| Formula | Space group | System | lab value | Theory | Remark | Result |
|---|---|---|---|---|---|---|
| CaVO2Se | Amm2 | - | - | PBE | - | volume 15.9 Å³ per atom |
| monoclinic FeCs₃O₃ | P2₁/c | - | - | PBE+U | - | theoretical gap between filled and empty bands at the mesh's k-points, which can be wider than the band gap (0 if under 0.1 eV) 2.20 eV |
| trigonal Ti₂SbAsTe₅ | P3m1 | - | - | rev-vdW-DF2 | - | formation energy -0.23 eV per atom |
| cubic SnPdSe | P2₁3 | - | - | vdW-DF-cx | doubtful: it includes the strain energy of another functional's geometry | formation energy -0.48 eV per atom |
| Ta2O5 | Pbam | -1% biaxial strain in the (001) plane | - | PBEsol | - | energy relative to the unstrained cell 1.184 meV/atom; mean in-plane stress, positive in tension -0.706 GPa |
| monoclinic Cu₇InO₄ | C2/m | - | - | PBEsol | without LO-TO splitting | highest zone-center phonon 655 cm⁻¹ |
| NdFeSi | P4/nmm | -4.5% biaxial strain in the (001) plane | - | MACE-MPA-0 (machine-learned potential) | - | energy relative to the unstrained cell 35.49 meV/atom; mean in-plane stress, positive in tension -6.181 GPa |
| orthorhombic SiGe | Imm2 | - | Si0.5Ge0.5 (diamond-type random alloy, Fd-3m): highest zone-centre phonon 490 cm⁻¹ (film, 300 K, Raman scattering) | GFN1-xTB (tight binding) | without LO-TO splitting | highest zone-center phonon 378 cm⁻¹ |
| Bi3Sb5 | R3m | - | - | MACE-MPA-0 (machine-learned potential) | - | volume 34.2 Å³ per atom |
| monoclinic In₄S₃Se₃ | P2/m | - | - | SevenNet-0+D3(BJ) (machine-learned potential) | - | bulk modulus 39 GPa |
| hexagonal Al₂SeS | P6̄m2 | - | - | PBE+D3(BJ) | - | lowest optical phonon at the zone centre (negative if imaginary) 24.46 cm⁻¹; mean electronic relative permittivity 6.350; long-wavelength refractive index (mean over directions) 2.520; birefringence (extraordinary less ordinary index) -0.336 |
| zinc-blende cadmium(II) sulfide | F4̄3m | -2% [001] uniaxial strain | - | PBEsol | - | lowest optical phonon at the zone centre (negative if imaginary) 231.7 cm⁻¹ |
| ZrBeSi | P63/mmc | -0.75% biaxial strain in the (10-10) plane | - | HSE06 | - | theoretical band gap 0.00 eV |
| rhombohedral In₂SnGeO₆ | R3 | - | - | PBE+D3 | - | volume 13.3 Å³ per atom |
| BaSnO3 | Imma | +1.6% uniaxial strain along [001] | - | PET-MAD-S 1.6+D3(BJ) (machine-learned potential) | doubtful | energy relative to the unstrained cell 2.744 meV/atom; uniaxial stress, positive in tension 3.931 GPa |
| orthorhombic Zn₂LiNa₃S₄ | Imm2 | - | - | PBEsol | doubtful | hole mass (harmonic mean over directions) 1.125 m_e |
| α-Ga2O3 | R-3c | - | Ga2O3 (C2/m): volume 10.44 Å³/atom (273 K, diffraction) | PET-OMAD-S (machine-learned potential) | - | volume 9.7 Å³ per atom |
| cubic Cr₄FeMnS₈ | F4̄3m | -3% [110] uniaxial strain | - | PBEsol | not the ground state | volume 17.1 Å³ per atom |
| half-Heusler TiNiSn | F-43m | +1.5% biaxial strain in the (001) plane | - | GW (G0W0 from PBE) | - | theoretical band gap 0.61 eV |
| tetragonal Zn₂SSe | P4̄m2 | (110) biaxial strain, ε = +2.4% | - | HSE06 | - | theoretical smallest direct gap 2.445 eV |
| trigonal elemental selenium | P3₁21 | +2% axial strain along [112̄0] at fixed cross-section | - | r2SCAN+D3(BJ) | doubtful: it relaxed to a cell whose proportions differ from the given one's by over 8% | electron effective mass 0.23 electron masses |
| orthorhombic K₆SbPTe₈ | Amm2 | - | - | PBE | - | formation energy -0.64 eV per atom |
| monoclinic In₂ScYN₄ | Cm | (100) biaxial strain, ε = +2% | - | GW (G0W0 from PBE) | - | theoretical smallest direct gap 1.527 eV |
| BaCaLuAsO6 | P42/mmc | +1% biaxial strain in the (001) plane | - | PBE | - | mean in-plane stress, positive in tension 3.005 GPa |
| hcp nickel | P6₃/mmc | (0001) biaxial strain, ε = +3% | - | PBEsol | - | lowest optical phonon at the zone centre (negative if imaginary) 156.6 cm⁻¹ |
| double perovskite barium yttrium niobate | - | -4.5% [111] uniaxial strain | - | PBE | - | hole mass (harmonic mean over directions) 1.334 m_e |
| SnBiSbTe4 | - | sheet, +1.5% biaxial strain in its plane | - | PBE | - | ionization energy 5.17 eV |
| trigonal Mg₂Cd₂S₃Te | P3m1 | - | - | PBE | - | elastic Debye temperature 230.7 K |
| δ′-dititanium nitride | - | +2% biaxial (001) strain at constant perpendicular cell length | - | PBEsol | - | mean distance to the nearest neighbour 2.028 Å; shortest distance from Ti to its first shell of neighbours 2.028 Å; longest distance from Ti to its first shell of neighbours 2.102 Å |
| monoclinic SnSiO₄ | P2 | - | - | SevenNet-l3i5 (machine-learned potential) | - | shear modulus (Hill average) 17.48 GPa; Young's modulus (Hill average) 41.94 GPa |
| orthorhombic aluminum orthoniobate | Cmmm | +3% axial strain along [001] at fixed cross-section | - | SevenNet-l3i5 (machine-learned potential) | - | energy relative to the unstrained cell 12.39 meV/atom; uniaxial stress, positive in tension 12.17 GPa |
| GaAl4P2Sb3 | R3m | -0.75% biaxial strain in the (10-10) plane | - | PET-MAD-S 1.6 (machine-learned potential) | - | volume 25.3 Å³ per atom |